Cu3Au-type VIr3 was studied in DFT-PBEsol, where its density equals 19.05 g/cm^3, its mean distance to the closest neighbouring atom equals 2.684 Å, its cell length a equals 3.796 Å and its mean distance between the iridium site and the 12 closest atoms equals 2.684 Å. As measured, VIr3 (Pm-3m) has a = 3.81 Å (diffraction). Within PW91, full-Heusler FeCo2Si (+1% biaxial strain in the (001) plane) is found to have an average v_F of 2.412 10⁵ m/s and a largest local spin magnetic moment μ_spin of 2.649 μ_B. In experiments on unstrained FeCo2Si (L2_1 full Heusler, Fm-3m), the ordered moment is 2.6 μB (for Fe, 300 K, XMCD at L2). Within rVV10, SnZn3Se3Te [Pm] is found to have a mean distance between the zinc site and the 3 closest atoms of 2.538 Å. Sr2TiPbO6 [Amm2] was studied in MACE-MPA-0 (machine-learned potential), where its softest optical mode frequency at q = 0 (negative if unstable) equals 55.82 cm^-1.